DFT results

Formula  Space group  Case  Functional  V/N [Å³ per atom]  experiment
CrMo3Ru2  R-3m  under biaxial strain of -1.2% in the (11-20) plane  MACE-MPA-0 (machine-learned potential)  14  -
PbSi4O9  C2  -  r²SCAN  11  -
chalcopyrite AgAlS2  -  external pressure of 1.5 GPa  OFR2  20  AgAlS2 (I-42d) at ambient pressure: volume = 20.80 Å³/atom (diffraction)
PdSe2  Pnnm  -  PBEsol  20  PdSe2 (Pbca): volume = 21.20 Å³/atom (diffraction)
RbBeAs  P-6m2  -  r²SCAN  24  -
Sn3Si2Ge4C3  Cm  -  SevenNet-l3i5 (machine-learned potential)  19  -
Au4Sn  I4/m  -  PBEsol  18  -
YMoSi  P4/nmm  -  r²SCAN  19  -
NaLiAu2F8  C2/m  +1.2% biaxial strain in the (001) plane  SevenNet-0 (machine-learned potential)  15  -
L12 ZrPt3  Pm-3m  under biaxial strain of -0.75% in the (001) plane  MACE-MPA-0 (machine-learned potential)  16  unstrained ZrPt3 (Pm-3m): volume = 15.88 Å³/atom (diffraction)
Cu3In3SiSe8  P-4  -  r²SCAN  25  -
Zr2O  Pnnm  -  SCAN+rVV10  16  -
Ca2PF  Pmmn  -  MS0  22  -
ZrCu2Ge  Fm-3m  -  r²SCAN  15  -
InAl2Sn  Fm-3m  -  PET-OMAD-S (machine-learned potential)  22  -
Ag4SiGeSe6  Cm  -  PET-OMat-S (machine-learned potential)  26  -